With r2SCAN shifted to the HSE06 gap, we obtain for YbRhF6 (Fm-3m) a long-wavelength limit of the optical refractive index n∞ of 1.55, a clamped-ion dielectric permittivity ε(∞) of 2.39, a refractive index at 589 nm of 1.58, an Abbe number (νd) of 18, an optical absorption edge at 1 μm⁻¹ (direct transitions only) of 4.01 eV and a calculated absorption onset energy minus bandgap of 0.09 eV.

Calculations on La2ZnNiO6 (R-3) with r2SCAN+U shifted to the HSE06 gap yield a long-wavelength limit of the optical refractive index n∞ of 2.65, a clamped-ion dielectric permittivity ε(∞) of 7.03, a refractive index at 589 nm of 3.02, a static electronic birefringence of 0.040, a refractive-index anisotropy at 589 nm of 0.048 and an optical absorption edge at 1 μm⁻¹ (direct transitions only) of 2.68 eV.

Calculations on triclinic C17H14Cl2N2O2 (P-1) with r2SCAN+rVV10 shifted to the HSE06 gap yield a long-wavelength limit of the optical refractive index n∞ of 2.00, a clamped-ion dielectric permittivity ε(∞) of 3.99, a refractive index at 589 nm of 2.43, a static electronic birefringence of 0.720, a refractive-index anisotropy at 589 nm of 1.571 and an optical absorption edge at 1 μm⁻¹ (direct transitions only) of 2.18 eV.

Calculations on xenotime-type lanthanum phosphate with r2SCAN shifted to the HSE06 gap yield a long-wavelength limit of the optical refractive index n∞ of 1.72, a clamped-ion dielectric permittivity ε(∞) of 2.95, a refractive index at 589 nm of 1.73, a static electronic birefringence of 0.073, a refractive-index anisotropy at 589 nm of 0.076 and an Abbe number (νd) of 69. Experimentally, LaPO4 (monazite, P21/c) has a refractive index of 1.84 (at 589 nm, greatest principal value).

With r2SCAN+rVV10 shifted to the HSE06 gap, we obtain for orthorhombic CuVO4 (Imma) a long-wavelength limit of the optical refractive index n∞ of 2.65, a clamped-ion dielectric permittivity ε(∞) of 7.02, a refractive index at 589 nm of 3.04, a static electronic birefringence of 0.921, a refractive-index anisotropy at 589 nm of 1.257 and an optical absorption edge at 1 μm⁻¹ (direct transitions only) of 2.34 eV.

Calculations on paraelectric tin thiohypodiphosphate with r2SCAN shifted to the HSE06 gap yield a long-wavelength limit of the optical refractive index n∞ of 2.70, a clamped-ion dielectric permittivity ε(∞) of 7.27, a refractive index at 589 nm of 2.95, a static electronic birefringence of 0.130, a refractive-index anisotropy at 589 nm of 0.177 and an optical absorption edge at 1 μm⁻¹ (direct transitions only) of 2.74 eV. Experiment gives Sn2P2S6 (Pc) a refractive index of 2.8 (single crystal, at 1313 nm).

Calculations on monoclinic AgSbSe2F6 (C2/c) with r2SCAN shifted to the HSE06 gap yield a long-wavelength limit of the optical refractive index n∞ of 1.83, a clamped-ion dielectric permittivity ε(∞) of 3.35, a refractive index at 589 nm of 1.90, a static electronic birefringence of 0.083, a refractive-index anisotropy at 589 nm of 0.091 and an Abbe number (νd) of 15.

Calculations on triclinic copper germanate (P-1) with r2SCAN shifted to the HSE06 gap yield a long-wavelength limit of the optical refractive index n∞ of 1.88, a clamped-ion dielectric permittivity ε(∞) of 3.55, a refractive index at 589 nm of 1.92, a static electronic birefringence of 0.148, a refractive-index anisotropy at 589 nm of 0.168 and an Abbe number (νd) of 30. Experiment gives CuGeO3 (Pmma) an electronic permittivity of 3 (along y).

Calculations on triclinic C14H18CoN12O8 (P-1) with r2SCAN+rVV10 shifted to the HSE06 gap yield a long-wavelength limit of the optical refractive index n∞ of 1.69, a clamped-ion dielectric permittivity ε(∞) of 2.85, a refractive index at 589 nm of 1.73, a static electronic birefringence of 0.356, a refractive-index anisotropy at 589 nm of 0.394 and an Abbe number (νd) of 22.

With r2SCAN+rVV10 shifted to the HSE06 gap, we obtain for CH6BeBr3P (Pc) a long-wavelength limit of the optical refractive index n∞ of 1.75, a clamped-ion dielectric permittivity ε(∞) of 3.08, a refractive index at 589 nm of 1.78, a static electronic birefringence of 0.012, a refractive-index anisotropy at 589 nm of 0.013 and an Abbe number (νd) of 37.

With r2SCAN+rVV10 shifted to the HSE06 gap, we obtain for MgHgSe2 (R3m) a long-wavelength limit of the optical refractive index n∞ of 2.60, a clamped-ion dielectric permittivity ε(∞) of 6.75, a refractive index at 589 nm of 2.73, a static electronic birefringence of 0.090, a refractive-index anisotropy at 589 nm of 0.003 and an optical absorption edge at 1 μm⁻¹ (direct transitions only) of 1.14 eV.

With r2SCAN+rVV10 shifted to the HSE06 gap, we obtain for β-tellurium dioxide (Pbca) a long-wavelength limit of the optical refractive index n∞ of 2.13, a clamped-ion dielectric permittivity ε(∞) of 4.55, a refractive index at 589 nm of 2.20, a static electronic birefringence of 0.275, a refractive-index anisotropy at 589 nm of 0.311 and an Abbe number (νd) of 23. Experimentally, it has a refractive index of 2.18 (tellurite, orthorhombic, at 671 nm) and a size of the birefringence of 0.35 (tellurite, single crystal, at 671 nm). Experimentally, TeO2 (alpha, tetragonal paratellurite, P41212) has an electronic permittivity of 5.38 (single crystal, along c, 300 K, FT-IR reflectance).